Task: estimate the PBEsol result for ordered FeGe$_{0.25}$Si$_{0.75}$ (#146) (-1% biaxial strain in the (0001) plane) (remark: doubtful: the gap is so narrow that the bands may be crossed or inverted).
Answer: calculated minimum direct band gap 0.104 eV

Task: estimate the GW (G0W0@PBE) result for α-cesium lead iodide (#221).
Answer: calculated minimum direct band gap 2.164 eV

Task: estimate the HSE06 result for 2H-CuAlO2 (P63/mmc).
Answer: calculated minimum direct band gap 3.946 eV

Task: estimate the HSE06+D3(BJ) result for In$_4$Ga$_2$P$_3$As$_3$ (#8) (+1.8% shear strain between [001] and [010]).
Answer: calculated minimum direct band gap 0.999 eV

Q: What does rSCAN give for rutile-type CaBr2 (P42/mnm)?
A: The calculated minimum direct band gap is 4.940 eV.

Task: estimate the HSE06 result for LaIn$_2$N$_3$ (#164).
Answer: calculated minimum direct band gap 1.840 eV

Q: What does PBEsol give for ZrSiC2 (P63mc) (on the lattice of TiSiC2)?
A: The calculated minimum direct band gap is 0.813 eV.

Task: estimate the rVV10 result for ordered Ta$_{0.25}$Nb$_{0.75}$N (#5).
Answer: calculated minimum direct band gap 0.729 eV

Task: estimate the r2SCAN result for Ca$_2$Mg$_4$AsBi$_3$ (#156).
Answer: calculated minimum direct band gap 1.032 eV

Task: estimate the HSE06 result for HfSn2S3Se3 (P3m1).
Answer: calculated minimum direct band gap 1.877 eV

Task: estimate the PW91 result for LaZnPO (P4/nmm).
Answer: calculated minimum direct band gap 0.698 eV
Experimentally, it has a band gap of 1.5 eV (approximate).

Q: What does HSE06@PBE give for ordered W$_{0.5}$Mo$_{0.5}$O$_3$ (#129) (+1% biaxial strain in the (110) plane, other dimensions held)?
A: The calculated minimum direct band gap is 1.408 eV.

Task: estimate the PBEsol+D3(BJ)-ATM result for Ca$_2$H$_3$PO$_6$ (#189).
Answer: calculated minimum direct band gap 1.497 eV

Q: What does r2SCAN give for tin carbide (SnC) (#186)?
A: The calculated minimum direct band gap is 1.073 eV.

Q: What does HSE06@PBE give for post-perovskite magnesium metagermanate?
A: The calculated minimum direct band gap is 4.539 eV.
In experiments on MgGeO3 (Pbca), the optical gap is 5.68 eV (polycrystal, 295 K, diffuse reflectance).

Q: What does PBE give for 2H-CuGaO2 (P63/mmc)?
A: The calculated minimum direct band gap is 1.697 eV.
When CuGaO2 (Pna21) is measured, the optical gap is 1.47 eV (at an unstated temperature, by diffuse reflectance, on a powder).